formula & symmetry & case & expt. & theory & remark & result \\
\hline
Sc₂NiAg & P4/mmm & - & - & RPA@PBEsol & doubtful: it includes the strain energy of another functional's geometry & ΔEf -0.38 eV atom⁻¹ \\
Cd₃Mg₂Se₅ & Imm2 & - & - & DFT-HSE06 & - & density ρ 4.652 g/cm³; mean nearest-neighbour (NN) spacing 2.599 Å; lattice parameter along the a axis 4.295 Å; b lattice parameter 21.46 Å; cell length c 6.048 Å; average Mg-site bond length (4 nearest neighbors) 2.577 Å \\
AuCuO₂ & R3̄m & constrained to the YCuO₂ lattice & - & DFT-r2SCAN & - & near-Fermi-level density of states (DOS, window half-width ≈ 0.2 eV) 0.560 states/eV per atom; Fermi-surface average of vF 2.904 10⁵ m/s \\
IrBiSe & P213 & -1.6% uniaxial strain along [111] & unstrained IrBiSe (P213): a = 6.29 Å; unstrained IrBiSe (pyrite type, P213): density 12.82 g/cm³ (298 K, ordered, X-ray density) & DFT-HSE06 & - & lattice parameter along the a axis 6.293 Å; density ρ 12.80 g/cm³; mean nearest-neighbour (NN) spacing 2.582 Å; distance from selenium to the closest atom in its first coordination shell 2.526 Å; largest Se–ligand distance in the first coordination shell 2.724 Å; average strain perpendicular to the loading direction 0.459 % \\
La₂AsSb & Fd3̄m & - & - & PET-OMAD-S (machine-learned potential) & - & G_VRH 33.24 GPa; polycrystalline Young's modulus (Hill) 86.13 GPa; maximum zone-centre vibrational frequency of the computational cell 174.9 cm-1; relative energy vs. R3̄m ordering -0.077 meV atom⁻¹; polycrystalline Poisson's ratio ν (Hill average) 0.295; polycrystalline longitudinal sound velocity 4.274 km s⁻¹ \\
PbBi2O6 & P-31m & - & - & WC & without LO-TO splitting & highest optical phonon frequency at Γ 514 cm-1 \\
Zn₂SnSe₄ & I4̄2m & - & - & DFT-PBEsol & - & cell volume per atom 24.9 Å^3/atom \\
Fe₆CoNi & P6̄m2 & - & - & EAM (force field) & - & cell volume per atom 11.6 Å^3/atom \\